First-principles data

With PBEsol, we obtain for arsenic at the antimony position (As$_{\mathrm{Sb}}$) (13-fold site) in Ti$_2$Fe$_3$Sb$_2$ (R3m) (1 in 8) a ΔE$_{sub}$ of -0.47 eV.
With HSE06, we obtain for a (001)-oriented GeSi$_4$ surface (I4$_1$/amd) (13.7 Å film, hydrogen-capped) a computed direct band gap of 1.523 eV.
With PBEsol, we obtain for Sc$_2$RuGeSi (C2/m) a V/N of 17.1 Å3/atom.
Calculations on a (10-10)-oriented MgZrSb$_2$ surface (P-3m1) (14.1 Å film) with PBEsol yield a density of states within about 0.2 eV of the Fermi energy of 0.357 states/eV per atom.
With HSE06, we obtain for a (110)-oriented MnPd$_4$ surface (I4/m) (8.6 Å film) (remark: not the ground state) an E$_{vac}$ − E$_F$ of 4.85 eV.
Calculations on a (100)-oriented Ge$_5$Si surface (P2$_1$) (11.8 Å film, hydrogen-capped) with BLYP (remark: doubtful: it includes the strain energy of another functional's geometry) yield a surface energy referenced to the bulk and molecular H$_2$ of 0.184 J/m2.
Calculations on nickel at the iridium position (Ni$_{\mathrm{Ir}}$) in TiFeIrIn (F-43m) (1 in 8) with PBEsol yield a density of states within about 0.4 eV of the Fermi energy of 0.433 states/eV per atom, a spin polarization near E$_F$ of 6.65 %, a total magnetization of the cell of 1.244 μB and a highest spin magnetic moment among all atomic sites of 0.280 μB.
Calculations on Bi substituting for Sn in SnSi5C6 (P-4m2) (1 in 4) with r2SCAN yield an a of 3.160 angstrom, a unit-cell edge length c of 13.53 angstrom, a doped-site bond distance d$_{avg}$, averaged over the 4 nearest neighbours of 2.206 angstrom and a volume change per atom of 0.760 %.
With SCAN+rVV10, we obtain for chlorine at the fluorine position (Cl$_{\mathrm{F}}$) in CrNiF$_6$ (R-3) (1 in 24) a total magnetization of the cell of 0.000 μB and a highest spin magnetic moment among all atomic sites of 2.074 μB.
With r2SCAN, we obtain for Ho$_2$O$_3$ (P-3m1) (remark: not the ground state) a V/N of 13.4 Å3/atom. Experiment gives Ho2O3 (Ia-3) a volume of 14.80 Å³/atom (diffraction).
With r2SCAN, we obtain for Li$_4$Ba$_2$AsP$_3$ (Amm2) a V/N of 20.7 Å3/atom.
Calculations on Mg substituting for Zn (next to 4 Ru and 8 Zn) in RuAg2Zn5 (C2/m) (1 in 20) with r2SCAN (remark: doubtful: the average over energy may be far from the value at the Fermi level itself, and can even change the other way) yield a density of states within about 0.4 eV of the Fermi energy of 0.357 states/eV per atom.
With r²SCANh, we obtain for a neutral He interstitial in Cs2LiMnH6 (P-3) (30-atom cell) (remark: doubtful) a computed width of the largest electronic gap close to E$_F$ of 2.092 eV.
Calculations on palladium at the cobalt position (Pd$_{\mathrm{Co}}$) (5-fold site) in YCo$_2$Ge$_2$ (Cmme) (1 in 12) with r²SCAN+rVV10 yield a density of states within about 0.4 eV of the Fermi energy of 0.649 states/eV per atom.
With HSE06, we obtain for Au$_2$AlGaGe$_2$Se$_8$ (C2) an average distance from Ga to its 4 nearest neighbors of 2.433 angstrom and an average distance from Al to its 4 nearest neighbors of 2.413 angstrom.
Calculations on a neutral Br vacancy (site 1 of 6) in RbAg3Br6 (P1) (30-atom cell) with SOGGA11 (remark: doubtful: the moment doesn't fit the electron count, so bands are partly filled on this k-mesh) yield a total magnetization of the cell of 0.690 μB and a highest spin magnetic moment among all atomic sites of 0.103 μB.
Calculations on a neutral phosphorus antisite on the arsenic site (P$_{\mathrm{As}}$) (site 3 of 3) in In$_4$PAs$_3$ (Pm) (32-atom cell) with HISS yield a computed width of the largest electronic gap close to E$_F$ of 1.026 eV and a computed energy gap between occupied and unoccupied states of 1.026 eV.
Calculations on a (111)-oriented Ni$_2$B surface (Fm-3m) (8.3 Å film) with r2SCAN yield a density of states within about 0.2 eV of the Fermi energy of 0.367 states/eV per atom.
With HSE06, we obtain for a (11-20)-oriented CuGePSe surface (R3m) (17.3 Å film) a valence band maximum below the vacuum level of 4.97 eV.
Calculations on Pt$_7$ZnSi$_2$ (I4/mmm) with MACE-MPA-0 (machine-learned potential) yield a C$_{44}$ of 60.79 GPa, an isotropic Poisson ratio (VRH) of 0.356, a v$_L$ (polycrystal) of 4.141 km/s, a v$_t$ (polycrystal) of 1.960 km/s and a Debye temperature Θ$_D$ from the average sound velocity of 263.4 K.
With HSE06, we obtain for the (010) surface of Ag2SnSSe2 (Cmc21) (10.9 Å film) a computed energy band gap of 1.48 eV.
Calculations on a (110) film of Cs2NaTiBr6 (about 8 Å thick) with HSE06 (remark: doubtful: this k-mesh is coarse for a metal) yield a valence band maximum below the vacuum level of 5.96 eV.
Calculations on a neutral vacancy on the molybdenum sublattice (V$_{\mathrm{Mo}}$) (site 6 of 7) in WMo$_7$N$_4$ (Pmm2) (24-atom cell, from the pure elements) with r2SCAN yield a formation energy of 1.57 eV.
With vdW-DF-cx, we obtain for Cs2HfCl5I (I4mm) a V/N of 33.5 Å3/atom.